First-principles data

| crystal | symmetry | case | method | remark | result | observed |
|---|---|---|---|---|---|---|
| IrPd5Si3 | I-4m2 | - | GGA-PBEsol | - | V/N 14.9 Å^3/atom | - |
| Co1 Ni5 Pt2 | I4/mmm | ε_[001] = -1.5%, uniaxial | GGA-PBEsol | - | average transverse strain 0.576 % | - |
| Mo1 P2 V1 | P3m1 | - | v2-sregTM | - | electronic density of states near the Fermi level (within about 0.4 eV) 0.513 states/eV per atom | - |
| Ag1 S2 Te1 | Pmn2_1 | at p = 1 GPa | vdW-DF-C09 | - | electronic density of states near the Fermi level (within about 0.2 eV) 0.222 states/eV per atom | - |
| Ge1 O4 Zn2 | R-3 | -3% [0001] uniaxial strain, lateral dimensions fixed | r2SCAN+D3(BJ) | - | theoretical band gap Eg 2.84 eV | unstrained Ge1 O4 Zn2 (R-3): band gap 4.68 eV |
| Ba1 Bi1 O3 | Pm-3m | at p = 6 GPa | HSE12 | - | theoretical band gap Eg 0.00 eV | - |
| Ba1 Nb1 O6 Sc1 Sr1 | R3 | - | GGA-PBEsol | - | theoretical band gap Eg 2.92 eV | - |
| SrMnBi2 | I-4m2 | - | r2SCAN+rVV10 | - | theoretical band gap Eg 0.00 eV | - |
| Ag2 Mg1 Sn1 | P4/mmm | - | HISS | - | electronic density of states near the Fermi level (within about 0.2 eV) 0.245 states/eV per atom | - |
| YOBr | P4/nmm | on the lattice of SbOBr | r2SCAN+rVV10 | - | hole conductivity effective mass (directional harmonic mean) 1.051 m₀ | - |
| Co3Al2 | R-3m | +1.6% uniaxial strain along [0001], other dimensions held | GGA-PBEsol | - | electronic density of states near the Fermi level (within about 0.2 eV) 1.113 states/eV per atom; spin polarization near the Fermi level -68.72 %; maximum site-projected spin moment 0.921 μB; total energy per atom referenced to zero strain 2.614 meV/atom; uniaxial stress σ (positive in tension) 4.375 GPa | - |
| Al4 As1 Ga2 P5 | Cm | +3% biaxial (001) strain at constant perpendicular cell length | GGA-PBEsol | - | electron effective mass m* 0.36 m₀ | - |
| Pt4GeS5 | R-3m | - | PET-OMat-S (machine-learned potential) | - | enthalpy of formation 0.01 eV/atom | - |
| Nb1 O3 Rb1 | R3m | - | MACE-MPA-0 (machine-learned potential) | doubtful: the cell is unstable against strain in DFT | c11 163.8 GPa; c12 55.25 GPa; c13 27.94 GPa; c33 180.2 GPa; c44 18.71 GPa | - |
| O6 Ta2 Ti1 | Cm | - | GGA-PBEsol | - | V/N 11.3 Å^3/atom | - |
| MgAl2O4 spinel | - | ε_[111] = +1.5%, uniaxial | HSE06 hybrid DFT | - | V/N 9.5 Å^3/atom | unstrained MgAl2O4 (Fd-3m): volume 9.87 Å³/atom (diffraction) |
| Te6 Ti3 V1 | R-3 | - | r2SCAN+rVV10 | doubtful: it includes the strain energy of another functional's geometry | enthalpy of formation -0.82 eV/atom | - |
| Hf1 Sb1 V1 | I4/mmm | - | r2SCAN meta-GGA | - | V/N 19.2 Å^3/atom | - |
| C6H6N2O5 | P2_1/c | at p = 2 GPa | r2SCAN+D3(BJ) | - | V/N 8.8 Å^3/atom | C6H6N2O5 (P21/c) at ambient pressure: volume 10.14 Å³/atom (150 K, diffraction) |
| Y6WS12 | R-3 | -1.6% biaxial strain in the (0001) plane | GGA-PBEsol | - | hole conductivity effective mass (directional harmonic mean) 0.584 m₀; total energy per atom referenced to zero strain 5.252 meV/atom; average in-plane stress (tensile positive) -2.247 GPa | - |
| C8H20AuF6N4P | C2/m | at p = 3 GPa | r2SCAN+D3(BJ) | - | V/N 7.9 Å^3/atom | C8H20AuF6N4P (C2/m) at ambient pressure: volume 9.40 Å³/atom (90 K, diffraction) |
| Br2 I1 Rb1 | R-3m | ε_[0001] = +1.2%, uniaxial | CHGNet 0.3.0+D3(BJ) (machine-learned potential) | - | V/N 51.5 Å^3/atom | - |
| Ce3Ni2B2N3 | I4/mmm | +1% biaxial strain in the (001) plane | r2SCAN meta-GGA | - | unit-cell parameter a 3.599 angstrom; c 20.06 angstrom; theoretical density 7.686 g/cm3; average nearest-neighbor distance 2.017 angstrom; shortest bond length from N to its first coordination sphere 1.464 angstrom; maximum first-shell bond length around nitrogen 2.556 angstrom | unstrained Ce3Ni2B2N3 (I4/mmm): a = 3.582, c = 20.283 Å (diffraction) |
| Mg1 O5 V2 | Cmcm | +2.4% [001] uniaxial strain, lateral dimensions fixed | HSE06 hybrid DFT | - | theoretical band gap Eg 3.44 eV | - |